First-principles data

When VPO5 (phase not stated) is measured, the formation enthalpy is -1658.5 kJ/mol (298 K). PBE gives vanadyl phosphate (VPO<sub>5</sub>) in P4/nmm (remark: doubtful: it includes the strain energy of another functional's geometry) a formation enthalpy of -2.1 eV/atom.
PBE gives Ru<sub>2</sub>PtNi in P2/m (5 GPa) an average DOS within approximately ±0.2 eV of the Fermi level of 1.423 states/eV per atom and an avg. Fermi velocity v<sub>F</sub> of 3.189 10⁵ m/s.
In the lab, Mg0.25Zn0.75O (alloy, wurtzite, P63mc) shows a band gap of 3.8 eV (film, 300 K, optical absorption). HSE06@PBE gives MgZn<sub>3</sub>O<sub>4</sub> in P3m1 ((0001)-plane biaxial strain: +1%, cell clamped out of plane) a calculated band gap of 2.9 eV.
PBE+D3(BJ) gives bayerite H3AlO3 in P21/c (-3% biaxial strain in the (100) plane) a longest O bond length in the first coordination shell of 0.992 Å and a strain perpendicular to the (100) plane of 0.372 %.